{"formula": "hexagonal WPb2(0001) slab", "sg": "P6_222", "case": "slab thickness = 7.6 Å", "xc": "optB86b-vdW", "work function Φ [eV]": 4.40}
{"formula": "NH4CdCl3-type rubidium lead iodide", "xc": "HSE06@PBE", "calculated bandgap [eV]": 3.04}
{"formula": "monoclinic ordered LaTa0.5Nb0.5O4", "sg": "P2", "xc": "MACE-MPA-0 (machine-learned potential)", "elastic Debye temperature θD [K]": 395.2}
{"formula": "hexagonal zirconium monogermanide", "sg": "P6_3/mmc", "xc": "AM05", "calculated bandgap [eV]": 0.00, "lab value": "ZrGe (Pnma): band gap = 0 eV (metallic, no gap)"}
{"formula": "TaNbSe2Te2", "sg": "P-6m2", "case": "As substituting for Se, 1 in 8", "xc": "PET-OMat-S (machine-learned potential)", "remark": "doubtful: it includes the strain energy of another functional's geometry", "substitutional energy [eV]": 1.40}
{"formula": "tetragonal ordered Hf0.5Ti0.5O2(100) slab", "sg": "I-4m2", "case": "slab thickness = 5.8 Å", "xc": "PBEsol", "remark": "doubtful: the cells may differ in a second way, such as a distortion that only some of them made, so their differences needn't come from the stated change", "surface energy γ [J/m²]": 0.87}
{"formula": "IrSn2", "sg": "Fm-3m", "case": "(110) surface, 6.7 Å film", "xc": "PBEsol", "surface energy γ [J/m²]": 1.04}
{"formula": "orthorhombic ordered Sn0.5Si0.5O2", "sg": "Pmmm", "xc": "SevenNet-0+D3(BJ) (machine-learned potential)", "ΔEf [eV per atom]": -2.04}
{"formula": "orthorhombic TiTa2Si6(001) slab", "sg": "C222", "case": "slab thickness = 6.6 Å", "xc": "MACE-MPA-0 (machine-learned potential)", "surface energy γ [J/m²]": 1.98}
{"formula": "rock-salt lanthanum monoselenide", "sg": "Fm-3m", "xc": "r2SCAN", "volume [Å3/atom]": 28.4, "lab value": "volume = 27.82 Å³/atom (diffraction)"}
{"formula": "hexagonal Si2CGe", "sg": "P6_3mc", "case": "neutral Si-on-C antisite (Si_C), supercell of 32 atoms", "xc": "PBEsol", "average displacement of first-nearest-neighbor atoms away from the defect site [angstrom]": 0.268, "maximum atomic displacement in the host lattice [angstrom]": 0.386}
{"formula": "orthorhombic Ge3N2O3", "sg": "Cmcm", "xc": "r2SCAN+rVV10", "calculated bandgap [eV]": 2.49}